Computed values

1. tetragonal HfSiC₂ (#115), -1% equibiaxial strain in (001): r2SCAN atomic volume 12.9 Å³ per atom
2. TaTiC2 (P4/mmm): WC ΔE_f -0.87 eV atom⁻¹
3. trigonal ScGaN₂ (#156): PET-OMAD-S (machine-learned potential) G_VRH 59.69 GPa, VRH Young's modulus 158.7 GPa, c11 252.9 GPa, c12 114.3 GPa, c13 115.3 GPa, c33 205.6 GPa
4. rhombohedral Al₄C₃ (#166), -1.6% equibiaxial strain in (0001): PBEsol atomic volume 11.2 Å³ per atom; vs lab value: unstrained Al4C3 (R-3m): volume 11.42 Å³/atom (diffraction)
5. cubic Rb (#229): LDA atomic volume 77.9 Å³ per atom; vs lab value: volume 87.10 Å³/atom (5 K, diffraction)
6. rock-salt LaTe (Fm-3m), -3% biaxial strain in the (111) plane: r2SCAN intrinsic resistivity at 300 K 25.1 μΩ-cm; vs lab value: unstrained LaTe (NaCl type, Fm-3m): resistivity 50 μΩ cm
7. zinc-blende SiC, at 8 gigapascals: r2SCAN atomic volume 10.0 Å³ per atom; vs lab value: SiC (F-43m) at ambient pressure: volume 10.35 Å³/atom (diffraction)
8. tetragonal TiMoN (#109): r2SCAN bulk modulus B_0 227 GPa
9. tetragonal BaPbMo₂O₈ (#82): LDA ΔE_f -2.49 eV atom⁻¹
10. tetragonal ScAlAs₂ (#115): PBEsol (remark: doubtful) static relative permittivity 13.2
11. NiRhAl2 (P4/mmm): revPBE min. optical phonon freq. at Γ (imag. as negative) 156.3 cm-1
12. rutile MgF₂ (#136), at 6 gigapascals: GLLB-SC theoretical bandgap energy 13.05 eV; vs lab value: MgF2 (P42/mnm) at ambient pressure: band gap 12.2 eV
13. hexagonal KSnAs (#186): PBEsol+D3(BJ) theoretical lowest direct band-gap energy E_dir 0.570 eV
14. orthorhombic Al₃P₂Sb (#44): PBEsol ΔE_f -0.38 eV atom⁻¹
15. rhombohedral PtSnO₂ (#166): TPSS density of electronic states g(E) within roughly 0.2 eV on either side of the Fermi level 0.431 states/eV per atom, average Fermi velocity 4.366 10⁵ m/s
16. rhombohedral NaInO₂ (#166): PBEsol (remark: without LO-TO splitting) maximum zone-center phonon frequency (no LO-TO splitting) 534 cm-1